DFT results

## trigonal FeNiGa in P-3m1
r2SCAN results
bulk elastic modulus: 168 GPa

## tetragonal Bi₂PdO₄ in P4/ncc
HSE06 results
V/N: 16 Å^3/atom
expt.: volume = 15.68 Å³/atom (diffraction)

## Zn2SiO4 in I-42d
r2SCAN results
shear elastic modulus: 47 GPa
Young's modulus E: 127 GPa

## tetragonal ordered Zr₀.₈Ti₀.₂N in I4/m
r2SCAN results
formation enthalpy: -1.9 eV atom⁻¹

## tetragonal Pt₄Zn₁₁Al in P-42m
r2SCAN results
bulk elastic modulus: 151 GPa

## tetragonal ordered BaHf₀.₅Zr₀.₅Pd₂ in P4/mmm
r2SCAN results
shear elastic modulus: 26 GPa
Young's modulus E: 70 GPa

## Ti3Os2Cd2 in I4/mmm
r2SCAN results
bulk elastic modulus: 136 GPa

## TlBa6Sr6(O2)13 in P-1, (100) surface
r2SCAN results
work function Φ: 4.4 eV

## cubic Co₆Sn₂N in Fm-3m, Hᵢ center
r2SCAN results
interstitial hydrogen binding energy: 0.26 eV
partial atomic volume of a single added H atom: 2.6 Å^3
net spin moment change of the simulation cell after inserting one hydrogen atom: 0.51 μB
drop in the cell's total magnetization with one H atom added: -0.51 μB

## Mn2ThU7N16 in Amm2
HSE06 results
calculated E_gap: 0.2 eV

## monoclinic Gd₂MgZrO₆ in P2₁/c
r2SCANh results
V/N: 12 Å^3/atom

## monoclinic LiCuCdSiSe₂S₂ in C2
r2SCAN+rVV10 results
theoretical density: 4.28 g cm⁻³
energy above the lowest-energy combination of other phases: 18 meV/atom
energy of cohesion: 3.72 eV atom⁻¹